Simulation summary

HSE06 predicts that Rb2Li3I5 (space group C2/m) has a theoretical band gap of 5.10 eV.
PBEsol gives TiSi$_{3}$O$_{8}$ (space group P2/m) a theoretical band gap of 1.19 eV.
PBEsol+D3 predicts that SiNH6F (space group R3m) has a theoretical band gap of 4.76 eV.
HSE06 predicts that Ta$_{2}$GeB (space group P6$_{3}$/mmc) has a theoretical band gap of 0.00 eV.
TASK gives beta-tellurium trioxide (at 2 GPa) a theoretical band gap of 2.44 eV. Measurements on TeO3 (VF3-type rhombohedral (phase I, beta-TeO3), R-3c) at ambient pressure find a band gap of 3.25 eV (powder).
GAM predicts that TeAsCl (space group P63mc) (-2.4% uniaxial strain along [1-100]) has a theoretical band gap of 1.32 eV.
r2SCAN predicts that Cd$_{2}$Zn$_{3}$Se$_{3}$Te$_{2}$ (space group R3m) (+1% biaxial strain in the (11-20) plane, other dimensions held) has a theoretical band gap of 0.43 eV.
GW (G0W0 from r2SCAN) gives RbGeH3 (space group R3m) (on the lattice of CsGeH3) a theoretical band gap of 3.47 eV.
vdW-DF3-opt2 gives CuGaSTe (space group P-3m1) a theoretical band gap of 0.00 eV.
SOGGA11-X predicts that KIrS2 (space group R3m) (+1.5% uniaxial strain along [0001]) has a theoretical band gap of 4.37 eV.
GW (G0W0 from PBEsol) predicts that InAl$_{3}$P$_{4}$ (space group R3m) has a theoretical band gap of 1.72 eV.
sX-LDA predicts that In$_{4}$Al$_{2}$P$_{3}$Sb$_{3}$ (space group P3m1) (+0.8% uniaxial strain along [11-20]) has a theoretical band gap of 0.00 eV.
LDA (VWN) gives MnGaSn (space group I4mm) (+1% biaxial strain in the (001) plane) a theoretical band gap of 0.00 eV.
GW (G0W0 from HSE06) predicts that Mg$_{3}$Al$_{2}$O$_{6}$ (space group R3m) has a theoretical band gap of 6.51 eV.
LDA predicts that Mg2CdZn2O5 (space group R3m) has a theoretical band gap of 0.62 eV.
HSE06 predicts that Au$_{2}$Sn (space group I4/mcm) has a theoretical band gap of 0.00 eV.
r2SCAN+rVV10 gives L12-ordered Ni$_{3}$Co (+1.6% biaxial strain in the (001) plane) a theoretical band gap of 0.00 eV.
HSE06 predicts that MgCu2GeSe4 (space group I-42m) (-1.5% uniaxial strain along [001]) has a theoretical band gap of 1.33 eV.
DD-PBE0 gives Na$_{3}$LiH$_{4}$Te$_{4}$ (space group P1) a theoretical band gap of 4.36 eV.
HISS gives FeSi-type RuSi (space group P213) (+3% uniaxial strain along [001], other dimensions held) a theoretical band gap of 0.87 eV. Measurements on unstrained RuSi (P213) find a band gap of 0.31 eV (activated resistivity).
optPBE-vdW gives InSbS4 (space group P2/m) (-1.5% uniaxial strain along [010], other dimensions held) a theoretical band gap of 0.16 eV.
HSE06 predicts that Rb$_{2}$PtSe$_{2}$ (space group Immm) (+3.6% biaxial strain in the (100) plane, other dimensions held) has a theoretical band gap of 1.96 eV.
HISS gives HfTa$_{5}$N$_{6}$ (space group P-6m2) (on the lattice of HfZr5N6) a theoretical band gap of 0.00 eV.
DD-RSH-CAM gives KBiSe$_{2}$ (space group R3m) (at 6 GPa) a theoretical band gap of 1.82 eV. When KBiSe2 (R-3m) at ambient pressure is measured, the band gap is 1.09 eV (powder, diffuse reflectance).